Computed values

GeBiSbTe4 (R3m) by rVV10 → atomic volume 33.4 A^3/atom
rhombohedral Cr3FeSi4 (#146) by DFT (PBEsol) → atomic volume 11.6 A^3/atom
2H-tungsten(IV) selenide, pressurized to 1.5 GPa by PET-OMAD-S+D3(BJ) (machine-learned potential) → atomic volume 18.4 A^3/atom; vs experimental value: WSe2 (P63/mmc) at ambient pressure: volume = 20.26 Å³/atom (diffraction)
BaSrHf2O6 (Fm-3m) by DFT (LDA) → atomic volume 13.7 A^3/atom
orthorhombic AlScInN3 (#44) by DFT (PBEsol) → atomic volume 10.8 A^3/atom
orthorhombic ordered AlP0.5As0.5 (#31) by PBE+D3(BJ) → atomic volume 21.5 A^3/atom
rhombohedral ScBi2FeO6 (#146), under biaxial strain of +0.5% in the (0001) plane by CHGNet 0.3.0 (machine-learned potential) → atomic volume 13.5 A^3/atom
SrCaHf2O6 (P4/mmm), at 3 GPa by DFT (PBE) → atomic volume 13.7 A^3/atom